DFT results

According to GGA-PBEsol, the point defect In_{Ge} in CrRuFeGe (space group R3m, #160) (substituted fraction x = 1/8) has a cell length a of 4.121 Å, a cell length c of 10.08 Å, an average distance from the impurity site to the 8 nearest atoms of 2.610 Å and a relative variation of the volume per atom of 1.505 %.

According to r²SCAN, a neutral P vacancy in Zr4PN2 (space group Cmcm) (28-atom cell, from the pure elements) has a formation enthalpy of 3.34 eV.

At the GGA-PBEsol level, a CrCu₈(001) slab (space group I4/mmm, #139) (thickness t = 3.6 Å) shows a density of states N(E) averaged over approximately EF ± 0.2 eV of 0.396 states/eV per atom and a largest local magnetic moment (spin contribution) of 3.619 Bohr magnetons.

According to HSE06, the point defect Fe_{Mo} (next to 6 Mo, 4 Nb and 4 Ti) in Ti₂NbMo₃ (space group C2, #5) (substituted fraction x = 1/12) has a density of states N(E) averaged over approximately EF ± 0.4 eV of 0.639 states/eV per atom.

At the LDA level, the neutral point defect v_{W} in K₂WO₃S (space group C2/m, #12) (28 atoms per supercell, pure elements as reference) (remark: doubtful: it includes the strain energy of another functional's geometry) shows a formation enthalpy of 3.95 eV.

At the v2-sregTM level, ZnGa2PoTe3 (space group Cm) shows a harmonic mean of the directional hole effective masses of 0.258 m0.

At the HSE06 level, a thin film exposing the (110) face of NbRuRhAl (~8 Å thick, outermost Al replaced by Ga) shows a workfunction of 4.36 eV.

According to HSE06, the point defect Sn_{Ge} in In₄GeS₃ (space group Pmmn, #59) (substituted fraction x = 1/4) has a density of states N(E) averaged over approximately EF ± 0.4 eV of 0.205 states/eV per atom.

According to rMS-RPBEl, the neutral point defect C_{Si} in V₄AuSiC₂ (space group P6̄m2, #187) (32-atom supercell) has a density of states N(E) averaged over approximately EF ± 0.4 eV of 0.655 states/eV per atom.

According to GGA-PBEsol, WMoGeSi₃ (space group Cmcm, #63) (remark: without LO-TO splitting) has a maximum zone-center phonon frequency (no LO-TO splitting) of 414 cm^-1.

According to r²SCAN, BaMnCO₃F₂ (space group P6₃/m, #176) has a largest local magnetic moment (spin contribution) of 4.310 Bohr magnetons.

At the r²SCAN+D3(BJ) level, Ru substituting for Cu in CuBC4N4 (space group P-43m) (1 in 4) shows a total magnetic moment per cell of 3 Bohr magnetons and a largest local magnetic moment (spin contribution) of 1.819 Bohr magnetons.

According to r²SCAN, MnNi₄Si₅Ge (space group Cm, #8) has a crystallographic density Dx of 5.579 g/cm³, a ⟨dNN⟩ of 2.272 Å, a cell length a of 8.266 Å, a unit cell dimension b of 8.486 Å, a cell length c of 5.915 Å and a β (conventional cell) of 133.8 deg.

According to HSE03, a SrAl(112̄0) slab (space group R3̄m, #166) (thickness t = 4.5 Å) has a density of states N(E) averaged over approximately EF ± 0.2 eV of 0.992 states/eV per atom.

At the GGA-PBEsol level, PbGeTeO₆ (space group P312, #149) shows a θD^el of 379.7 K.

At the r²SCAN level, the point defect Cd_{Cu} in Sr₃Ni₄Cu₄ (space group I4̄2m, #121) (substituted fraction x = 1/12) shows a substitution energy E_sub of -0.30 eV.

According to GGA-PBEsol, HgMg₂ZnTe₄ (space group Pmm2, #25) has an atomic volume of 32.1 Å^3/atom.

According to optB88-vdW, the neutral point defect v_{Mo} (site 1 of 4) in ordered MoS₁.₅Se₀.₅ (space group R3m, #160) (36-atom supercell) has a calculated largest gap near EF of 0.516 eV and a calculated energy separation between the highest filled and lowest empty states of 0.516 eV. In the lab, MoS1.5Se0.5 (alloy, P63/mmc) shows an optical gap of 1.79 eV (1 layer, photoluminescence).

According to GGA-PBEsol, a Hf₂Zr₂NbN₅(010) slab (space group Imm2, #44) (thickness t = 9.0 Å) has a density of states N(E) averaged over approximately EF ± 0.2 eV of 0.340 states/eV per atom.

At the r²SCAN+rVV10 level, a neutral Te vacancy (site 1 of 3) in WMo2Te6 (space group P-6m2) (36-atom cell, from the pure elements) shows a formation enthalpy of 3.03 eV.

According to GGA-PBEsol, MnNi₃Te₃Se (space group R3m, #160) (remark: doubtful: the cells may be in different spin or electronic states, so their differences needn't come from the stated change) has a mixing enthalpy with respect to P4̄3m MnNi₃Se₄ and P4̄3m MnNi₃Te₄ of -8.953 meV/atom.

At the GGA-PBEsol level, CaMgGa2Al (space group I-4m2) (remark: without LO-TO splitting) shows a maximum zone-center phonon frequency (no LO-TO splitting) of 289 cm^-1.

According to LDA, Sb substituting for Te (next to 3 Ta) in Hf2TaS4Te2 (space group P3m1) (1 in 8) has a density of states N(E) averaged over approximately EF ± 0.4 eV of 0.354 states/eV per atom.

According to HSE06, Sr2Au3CuGa4 (space group C222) has a density of states N(E) averaged over approximately EF ± 0.4 eV of 0.387 states/eV per atom.

According to PET-OMat-S (machine-learned potential), V₂FePt₃ (space group Cmmm, #65) (remark: not the ground state) has a lowest zone-center optical phonon frequency (negative if imaginary) of 77.91 cm^-1.

According to HISS, an isolated sheet of ordered InSe₀.₇₅S₀.₂₅ (space group Pm, #6) (2-layer stack) (remark: doubtful) has an ionisation energy of 6.60 eV.

According to HSE06, Hf3Ti2NbCoSb2 (space group Amm2) has a calculated Eg of 0.00 eV.

At the GGA-PBEsol level, a neutral Se-on-S antisite in SnSSe (space group C2) (36-atom cell, from the pure elements) shows a formation enthalpy of 0.09 eV.

At the r²SCAN level, a thin film exposing the (101) face of Sr₂Sb₂Te (thickness t ≈ 12 Å (ordered-cell indices), Nb substitution at the outermost Sb sites) shows a workfunction of 2.79 eV.

According to PET-OMat-S (machine-learned potential), a neutral Ge vacancy in SrMgGaGe2 (space group I-4m2) (25-atom cell, from the pure elements) has a formation enthalpy of 0.53 eV.

At the EV93 level, a BaSbO₂Cl(100) slab (space group Cmcm, #63) (thickness t = 8.7 Å) shows a calculated Eg of 2.02 eV.

At the MACE-MPA-0 (machine-learned potential) level, BaPd₂Au (space group R3̄m, #166) shows a formation energy per atom of -0.51 eV/atom.